DFT results

## Ag₂AlGaS₄ (I-4)
DFT-PBEsol results
bulk modulus: 74 GPa

## B2 MnAu (Pm-3m)
DFT-PBE results
bulk modulus: 113 GPa

## Zn₃SeTe₂ (P3m1)
PBEsol+D3 results
bulk modulus: 58 GPa

## θ-TaN
DFT-r2SCAN results
bulk modulus: 361 GPa
experiment: bulk modulus 351 GPa (powder, in situ high-pressure X-ray diffraction)

## ordered W₀.₇₅Mo₀.₂₅Si₂ (C2/m)
MACE-MPA-0 (machine-learned potential) results
bulk modulus: 295 GPa

## Sb2S3 (R-3m)
DFT (LDA) results
bulk modulus: 50 GPa
experiment: Sb2S3 (Pnma): bulk modulus 26.9 GPa

## 2H-CuInO₂ (P6₃/mmc)
DFT-r2SCAN results
bulk modulus: 140 GPa

## AlAgCu₂ (P-3m1)
EAM (force field) results
bulk modulus: 98 GPa

## anatase IrO2 (I41/amd)
optB88-vdW results
bulk modulus: 212 GPa

## ZB InP
PET-OMat-S (machine-learned potential) results
bulk modulus: 58 GPa
experiment: bulk modulus 71 GPa (from measured elastic constants)

## HgNO₃ (R3m)
DFT-PBEsol results
bulk modulus: 29 GPa

## NiFe₂ (I4/mmm)
PET-OMat-S (machine-learned potential) results
bulk modulus: 162 GPa
experiment: NiFe2 (alloy, Fm-3m): bulk modulus 101.6 GPa (298 K, adiabatic)

## PtMn₃ (Pm-3m)
DFT-PBEsol results
remark: not the ground state
bulk modulus: 293 GPa

## In2PSb (R3m)
PET-OMat-S (machine-learned potential) results
bulk modulus: 43 GPa

## TiSiO₄ (Cmmm)
DFT-PBEsol results
bulk modulus: 257 GPa

## Ca₂GaVO₆ (P2₁/c)
CHGNet 0.3.0 (machine-learned potential) results
bulk modulus: 149 GPa

## TiCo₂Al (P4/mmm)
MACE-MPA-0 (machine-learned potential) results
bulk modulus: 180 GPa

## LiSbSe₂ (R-3m)
PBE+D3 results
bulk modulus: 43 GPa

## In₄TeSe₂S (P3m1)
PBE+D3(BJ) results
bulk modulus: 27 GPa

## TiNb₅W₂C₄ (Pm)
PET-MAD-S 1.6 (machine-learned potential) results
bulk modulus: 227 GPa

## CsLiTa2O6 (Pmm2)
SevenNet-0+D3(BJ) (machine-learned potential) results
remark: doubtful: it relaxed to a cell whose proportions differ from the given one's by over 8%
bulk modulus: 32 GPa

## Au₃PdSn₄ (P-3m1)
MACE-MPA-0 (machine-learned potential) results
bulk modulus: 78 GPa

## λ-MnO₂
DFT-PBE results
bulk modulus: 105 GPa
experiment: MnO2 (phase not stated): bulk modulus 340 GPa (polycrystal, adiabatic, Birch-Murnaghan fit, initial density 4.31 g/cm3, shock-wave Hugoniot)

## HfTaSi (Pnma)
PET-OMat-S (machine-learned potential) results
bulk modulus: 169 GPa